DFT results

DFT (PBE) run on hexagonal close-packed Mn finished: volume = 10.6 Å³ per atom [experimental value: Mn (I-43m): volume 12.21 Å³/atom (298 K, diffraction)]
DFT (PBE) run on Lu6Mn15Fe8 intermetallic in Fm-3m, No. 225 finished: largest spin moment on one atom = 2.240 μB
PBE+D3(BJ) run on NiBrI in R3m, No. 160, -1.5% (0001) biaxial strain finished: volume = 24.7 Å³ per atom
DFT (PBEsol) run on zirconium molybdenum selenide (ZrMoSe4), 2D sheet, in-plane uniaxial ε = +0.5%, ⊥ shortest lattice translation (remark: doubtful: the cell may not be fully relaxed) finished: work function = 5.66 eV
EAM (force field) run on L12 NiPt3 finished: volume = 13.9 Å³ per atom
DFT (PBE) run on barium magnesium nickel germanide (Ba2MgNi4Ge4) in Cmcm, No. 63 finished: net magnetic moment = 0.00 μB per atom
PET-OMAD-S (machine-learned potential) run on ordered Hf1.5Zr1.5N2 in C2/m, No. 12 finished: shear modulus (Hill average) = 99.62 GPa, Young's modulus (Hill average) = 254.0 GPa, Poisson's ratio (Hill average) = 0.275, longitudinal speed of sound in a polycrystal = 5.567 km/s, transverse speed of sound in a polycrystal = 3.102 km/s, elastic Debye temperature = 427.9 K
DFT (r2SCAN) run on RuRh intermetallic in R-3m, No. 166, -1.5% (11-20) biaxial strain finished: volume = 13.4 Å³ per atom
DFT (PBEsol) run on rutile-type RuO2 finished: density of states within about 0.2 eV of the Fermi level = 0.569 states/eV per atom
PET-OMAD-S (machine-learned potential) run on PbMgCdSn2S5 in I4mm, No. 107 (remark: without LO-TO splitting) finished: highest zone-center phonon frequency = 314 cm⁻¹
vdW-DF-C09 run on W3VS4Te4 in Pm, No. 6 (remark: doubtful: it includes the strain energy of another functional's geometry) finished: formation energy = -0.52 eV per atom
DFT-LDA run on NiAs-type NiS, +2.4% (0001) biaxial strain, out-of-plane dimension fixed finished: density of states within about 0.2 eV of the Fermi level = 0.658 states/eV per atom, mean Fermi velocity = 3.609 10⁵ m/s, energy relative to the unstrained cell = 16.92 meV/atom, mean in-plane stress, positive in tension = 8.450 GPa
mBJ run on barium lead tin oxide (Ba2PbSn3O9) in P4/mmm, No. 123, at p = 5 GPa finished: mean electron effective mass = 0.31 electron masses
DFT (PBEsol) run on ordered WZr0.5Ti0.5N2 in Pmm2, No. 25 finished: volume = 10.3 Å³ per atom
DFT (PBEsol) run on manganese sulfide (MnS) in Fm-3m, No. 225 (remark: not the ground state) finished: density = 4.763 g/cm³, mean distance to the nearest neighbour = 2.475 Å, lattice constant a = 4.950 Å, mean distance from the Mn site to its 6 nearest neighbours = 2.475 Å [experimental value: a = 5.221 Å (rock salt, 299 K); MnS (cubic): density 3.99 g/cm³ (298 K)]
r2SCAN+D3(BJ)-ATM run on rock-salt ZnO, +1% (001) biaxial strain finished: calculated smallest direct gap = 2.962 eV [experimental value: unstrained ZnO (wurtzite, P63mc): band gap 3.37 eV (bulk)]
revPBE+D3(BJ) run on Al2NP in Ima2, No. 46 (remark: doubtful: it includes the strain energy of another functional's geometry) finished: formation energy = -0.68 eV per atom
DFT (PBE) run on MnSiO4 in Cmmm, No. 65, +0.5% (001) biaxial strain finished: volume = 8.8 Å³ per atom
DFT (r2SCAN) run on Li4CoZnIn2 intermetallic in R3m, No. 160, +1.6% (10-10) biaxial strain, out-of-plane dimension fixed finished: density of states within about 0.2 eV of the Fermi level = 0.445 states/eV per atom
DFT (r2SCAN) run on ZrPtP2Cl2 in P2/m, No. 10 (remark: doubtful) finished: density of states within about 0.2 eV of the Fermi level = 0.241 states/eV per atom
DFT (PBEsol) run on AlBNAs in R3m, No. 160, -2.25% (0001) biaxial strain (remark: without LO-TO splitting) finished: highest zone-center phonon frequency = 834 cm⁻¹
CHGNet 0.3.0+D3(BJ) (machine-learned potential) run on zinc-blende InSb in F-43m finished: elastic constant C11 = 50.64 GPa, elastic constant C12 = 52.13 GPa, elastic constant C44 = -6.12 GPa [experimental value: C11 67 GPa (single crystal, 298 K), C12 36.5 GPa (cubic), C44 30.2 GPa (single crystal, 300 K)]
DFT (PBEsol) run on Cu2MnGaTe4 in I-4, -0.8% biaxial strain in the (001) plane finished: net magnetic moment = 0.50 μB per atom
PET-OMat-S (machine-learned potential) run on AuAgPdSn intermetallic in P3m1, No. 156 finished: volume = 21.5 Å³ per atom
DFT (PBEsol) run on GeSnO4 in Cmmm, +1.5% uniaxial strain along [010] finished: lattice constant a = 6.464 Å, lattice constant b = 6.661 Å, lattice constant c = 3.046 Å, density = 6.465 g/cm³, mean distance to the nearest neighbour = 1.933 Å, shortest distance from Sn to its first shell of neighbours = 2.030 Å
DFT-LDA run on calcium silicide (CaSi2) in Fm-3m, No. 225 finished: volume = 22.3 Å³ per atom [experimental value: CaSi2 (P-3m1): volume 22.25 Å³/atom (diffraction)]
DFT (r2SCAN) run on ordered Hf0.5Zr0.5GeO4 in I-4m2, No. 119 finished: mean electron effective mass = 0.50 electron masses
DFT (PBEsol) run on Fe2CoPd intermetallic in P4/mmm, No. 123 finished: density of states within about 0.2 eV of the Fermi level = 0.714 states/eV per atom, mean Fermi velocity = 3.285 10⁵ m/s, spin polarisation near the Fermi level = -56.36 %, largest spin moment on one atom = 2.893 μB
DFT (PBEsol) run on rhombohedral GeTe, +1.6% (0001) biaxial strain finished: strain normal to the (0001) plane = -1.432 %
r2SCAN+rVV10 run on Ga2InB3Sb6 in R3, No. 146, at p = 3 GPa finished: density of states within about 0.4 eV of the Fermi level = 0.238 states/eV per atom
DFT (r2SCAN) run on In2GaP2As in P3m1, No. 156 finished: volume = 24.7 Å³ per atom
LAK run on tin arsenide (Sn3As2) in Pn-3m, No. 224 finished: density of states within about 0.2 eV of the Fermi level = 0.325 states/eV per atom